RuNb4 (I4/mmm), at 3 GPa | PBE | volume per atom 17 Å³ per atom
monoclinic YTaO4 (P2_1), +2.4% biaxial strain parallel to (001) | PBEsol | volume per atom 12 Å³ per atom; vs lab value: unstrained YTaO4 (P2/c): volume = 12.22 Å³/atom (diffraction)
CsCl-type NiMn | WC | volume per atom 12 Å³ per atom; vs lab value: volume = 13.23 Å³/atom (diffraction)
EuGeN2 (P3m1) | PBEsol | volume per atom 15 Å³ per atom
tetragonal Pb2ZrTiO6 (P4mm), -1.2% biaxial strain parallel to (001) | r2SCAN+rVV10 | volume per atom 13 Å³ per atom
orthorhombic TiSi2O6 (C222) | PBEsol | volume per atom 16 Å³ per atom
Ga4TeSeS2 (P3m1), -3.6% biaxial strain in the (0001) plane | PBE+D3(BJ) | volume per atom 23 Å³ per atom
cubic Cs2AgYBr6 (Fm-3m) | PBEsol | volume per atom 34 Å³ per atom
monoclinic MoFeB8 (C2/m), uniaxially strained by -1.5% along [010] | MACE-MPA-0 (machine-learned potential) | volume per atom 8 Å³ per atom
cubic Cr3Ge (Pm-3m), -1.5% biaxial strain parallel to (111) | MACE-MPA-0 (machine-learned potential) | volume per atom 12 Å³ per atom
hexagonal WP (P-6m2) | PET-MAD-S 1.6 (machine-learned potential) | volume per atom 15 Å³ per atom; vs lab value: WP (Pnma): volume = 14.39 Å³/atom (diffraction)
orthorhombic Nb3WO8 (Cmmm), under an applied pressure of 12 GPa | r2SCAN | volume per atom 11 Å³ per atom